Computed values

Formula & Symmetry & Functional & ΔE$_f$ [eV/atom] & observed \\
\hline
Co$_2$Pt & C2/m & r²SCAN & 0.0 & - \\
Ti2ON & R-3m & r²SCAN & -2.3 & - \\
Tl3InZr2O10 & Pmc21 & r²SCAN & -2.0 & - \\
KMn$_{15}$S$_{15}$Cl & Cm & r²SCAN & -1.1 & - \\
RaGe4O9 & Pna21 & r²SCAN & -2.1 & - \\
Ni$_6$Zn$_5$Sb$_2$ & R$\bar{3}$m & r²SCAN & -0.2 & - \\
GdSb17As6TeS35 & P1 & r2SCAN+rVV10 & -0.3 & - \\
Zr$_5$TlB$_8$Bi & P3m1 & r2SCAN+rVV10 & -0.9 & - \\
skutterudite Sn$_3$Ir$_2$Se$_3$ & R$\bar{3}$ & r2SCAN+rVV10 & -0.5 & - \\
ordered CaMg$_{0.5}$Hg$_{1.5}$O$_3$ & P6$_3$/mcm & r²SCAN & -1.8 & - \\
Ni$_4$Pd & Immm & r²SCAN & 0.0 & - \\
PtGe$_2$Te$_2$I$_2$Br$_2$ & P$\bar{3}$m1 & rev-vdW-DF2 & -0.4 & - \\
BeSnAs2 & P-4m2 & r²SCAN & -0.2 & - \\
LiZr2N3 & P3112 & r²SCAN & -1.7 & - \\
Al$_8$CO$_4$N$_4$ & P3 & r²SCAN & -2.1 & - \\
LiAlNb2Se4Cl3 & R3 & optB86b-vdW & -1.3 & - \\
Ca$_2$AsN & I4/mmm & r²SCAN & -1.1 & - \\
Cu3Au-type ScPt$_3$ & - & revTPSS & -1.0 & formation enthalpy = -380 kJ/mol \\
ZrTaVIr$_3$Sn$_2$Bi & Cm & r²SCAN & -0.6 & - \\
TiNi$_4$As$_2$ & P4$_2$/mnm & r²SCAN & -0.4 & - \\
Ga$_{12}$SbAs$_2$P$_9$ & I222 & r2SCAN+rVV10 & -0.5 & - \\
LuTi$_5$Pt$_5$AuGe$_6$ & Cm & r²SCAN & -0.9 & - \\
KMg$_3$SbTe$_2$ & P6$_3$mc & r²SCAN & -0.9 & - \\
Ti$_2$W$_3$N$_5$ & Ama2 & r²SCAN & -1.0 & - \\